LDA run on MnCoGe (space group No. 194), -1% biaxial strain in the (0001) plane finished: mean density of states in a window of roughly ±0.2 eV centred on E_F = 0.745 states/eV per atom, spin polarization near the Fermi level = -11.39 %, largest local spin magnetic moment μ_spin = 2.808 μ_B; vs experiment: MnCoGe (hexagonal Ni2In-type, P63/mmc): ordered moment 2.4 μB (for Mn, NMR)
PBE run on YNi₂P₂ (space group No. 139), on the lattice of YNi2Si2 finished: mean density of states in a window of roughly ±0.2 eV centred on E_F = 0.340 states/eV per atom
revPBE run on MoSi2-type Au₂Al, -2% uniaxial strain along [001] finished: mean density of states in a window of roughly ±0.2 eV centred on E_F = 0.250 states/eV per atom, average band velocity magnitude at E_F = 11.33 10⁵ m/s
PBEsol run on Mn6O (space group P-31m), +1% uniaxial strain along [0001] finished: mean density of states in a window of roughly ±0.2 eV centred on E_F = 1.182 states/eV per atom, strain energy per atom = 1.023 meV atom⁻¹, uniaxial stress σ (positive in tension) = 2.988 GPa
SCAN run on RuNbN₂ (space group No. 156), at 6 GPa finished: mean density of states in a window of roughly ±0.2 eV centred on E_F = 0.371 states/eV per atom, average band velocity magnitude at E_F = 5.659 10⁵ m/s
PBEsol run on Sr₂TiMoO₆ (space group No. 87) finished: mean density of states in a window of roughly ±0.2 eV centred on E_F = 0.315 states/eV per atom, largest local spin magnetic moment μ_spin = 0.000 μ_B
SCAN run on Ca₃Au₃SbPAs (space group No. 174) (remark: doubtful) finished: mean density of states in a window of roughly ±0.2 eV centred on E_F = 0.069 states/eV per atom
rVV10 run on ThCo₂Sn₂ (space group No. 129), no spin finished: mean density of states in a window of roughly ±0.2 eV centred on E_F = 1.088 states/eV per atom
PBEsol run on PdF₂ (space group No. 136), on the lattice of NiF2 finished: mean density of states in a window of roughly ±0.2 eV centred on E_F = 0.653 states/eV per atom
r2SCAN run on Ti₄CrN₅ (space group No. 166) finished: mean density of states in a window of roughly ±0.2 eV centred on E_F = 0.395 states/eV per atom, spin polarization near the Fermi level = -9.23 %, largest local spin magnetic moment μ_spin = 2.572 μ_B
PW91 run on ordered NiGe₀.₅Si₀.₅ (space group No. 31) finished: mean density of states in a window of roughly ±0.2 eV centred on E_F = 0.287 states/eV per atom
LDA run on Ti₃MoSi₃Ge (space group No. 6), -1% uniaxial strain along [100] finished: mean density of states in a window of roughly ±0.2 eV centred on E_F = 0.588 states/eV per atom